Computed values

- orthorhombic Ca₃InN₃ [#63]: SevenNet-l3i5 (machine-learned potential) Hill shear modulus 37.80 GPa, Young's modulus (Voigt–Reuss–Hill average) 94.40 GPa, Voigt-Reuss-Hill Poisson ratio ν_VRH 0.249, longitudinal wave velocity of the polycrystalline aggregate 5.463 km s⁻¹, polycrystalline transverse sound velocity 3.160 km s⁻¹, ΘD (elastic) 403.3 K
- orthorhombic TaIr [#51], Sb_Ta (site 1 of 2), 1 in 12: optB88-vdW (remark: doubtful: it includes the strain energy of another functional's geometry) substitution energy 2.66 eV
- rhombohedral HfZrAsP [#160]: HSE06 calculated VBM–CBM gap 0.00 eV
- tetragonal ZrPbO₄(1 1 0) surface [#88], 7.4 Å film: HSE06 electron affinity χ 4.81 eV
- 8H-CdI2 [P3m1], Se substituting for I (site 2 of 8), 1 in 24: DD-RSH-CAM calculated largest gap near EF 1.968 eV, calculated highest occupied to lowest unoccupied eigenvalue gap 1.737 eV, total spin moment ms of the cell 1 μB, maximum site-projected spin moment 0.613 μB [measured: undoped CdI2 (hexagonal): band gap 3.47 eV]
- ScRhPt2 [C2/m]: PBEsol ΘD (elastic) 380.2 K
- monoclinic Sc₅GaN₆(0 1 0) surface [#12], 9.4 Å film: r2SCAN valence band maximum below the vacuum level 3.67 eV
- rhombohedral Cu₂TeBr₆ [#148]: HSE06+D3 unit-cell edge length a 6.841 Å, unit cell dimension c 19.80 Å, mass per unit volume 4.556 g/cm³, avg. NN distance rNN 2.415 Å, average interlayer spacing 6.601 Å
- NbS2H [R3m], sheet, 1 layer: mTASK electron affinity χ 3.83 eV
- TaNb2W3 [P4/mmm], (110) surface, 6.8 Å film: LDA N(E) within ~0.2 eV of EF 0.973 states/eV per atom
- InAlO3, (100) film, about 10 Å thick (on the ordered crystal's own axes), with S for the outermost O: r2SCAN electron affinity χ 4.71 eV
- rhombohedral cadmium(II) sulfide(112̄0) surface [#160], 6.2 Å film: PBEsol electron affinity χ 4.08 eV [measured: CdS (P63mc): electron affinity 4.5 eV (approximate value)]
- AlB2-type zirconium boride(101̄1) surface, 10.8 Å film: r2SCAN+SOC surface energy 2.95 J/m2
- tetragonal BaMg₂AuAg [#107], K_Ba, 1 in 5: PET-MAD-S 1.6 (machine-learned potential) substitution energy 1.28 eV
- 4H-elemental silver(112̄0) surface, 8.6 Å film: HSE06 (remark: doubtful) work function Φ 4.05 eV [measured: Ag (fcc, Fm-3m): work function 4.3 eV]
- tetragonal Ca₂Pt₄Zn₃Sn [#115], neutral Vac_Ca, 30-atom cell: HSE06 N(E) within ~0.4 eV of EF 0.296 states/eV per atom
- cubic RhCoZnAl(1 1 0) surface [#216], 4.1 Å film: r2SCAN calculated VBM–CBM gap 0.00 eV
- orthorhombic Sn₄As₃S [#65], neutral Vac_As (site 2 of 2), 32-atom cell, from the pure elements: PBEsol E_form 0.73 eV
- Mo2Co5Rh [Amm2]: HSE06 calculated VBM–CBM gap 0.00 eV
- Sr3InO [P63/mmc]: MACE-MPA-0 (machine-learned potential) enthalpy of formation -1.33 eV/atom
- palladium(II) selenite, neutral Pd_Se in a sheet, 40-atom cell: HSE06 calculated largest gap near EF 1.518 eV, calculated highest occupied to lowest unoccupied eigenvalue gap 1.518 eV
- triclinic copper antimony disulphide [#2], Ni_Cu (2-fold site), 1 in 8: LDA (remark: doubtful) calculated largest gap near EF 0.342 eV [measured: undoped CuSbS2 (Pnma): band gap 1.4 eV (powder, diffuse reflectance)]
- tetragonal Ir₃RhAl₄(1 0 0) surface [#139], 6.3 Å film: PBEsol work function Φ 5.04 eV
- orthorhombic Na₂PtS₂ [#36]: r2SCAN+rVV10 cell volume per atom 19.6 Å3/atom
- orthorhombic IrRh(1 1 0) surface [#59], 11.0 Å film: MS0 work function Φ 5.43 eV
- Ti2Fe3Ge2 [R3m], neutral Ge vacancy (11-fold site), 28-atom cell: PBEsol+DMFT largest paramagnetic-state d-shell local moment at long times 0.957 μB, max. d-shell μ_inst 1.952 μB
- RbGdO2 [R-3m]: HISS magnetization M 1.75 Bohr magnetons per atom
- tetragonal SrNiGa₃(1 0 0) surface [#107], 6.4 Å film: r2SCAN+rVV10 work function Φ 3.74 eV
- monoclinic Co₂Ni₃Cu₂ [#8]: r2SCAN cell volume per atom 10.8 Å3/atom
- Sc3Cu2Ga3 [Cmcm], Sn substituting for Ga (10-fold site), 1 in 18: LDA (remark: doubtful: it includes the strain energy of another functional's geometry) substitution energy 0.30 eV
- aluminate sodalite Sr₄Al₆O₁₂S, Sn_Al, 1 in 12: r2SCAN unit-cell edge length a 9.332 Å, mean distance between the dopant and its 4 nearest neighbours 2.048 Å, ΔV/V (per-atom volumes) 1.900 %
- monoclinic ThPo₂Br₂ [#12], S_Br, 1 in 12: PBEsol unit-cell edge length a 7.198 Å, b lattice parameter 14.46 Å, unit cell dimension c 7.390 Å, mean distance between the dopant and its 2 nearest neighbours 2.625 Å, ΔV/V (per-atom volumes) -0.848 %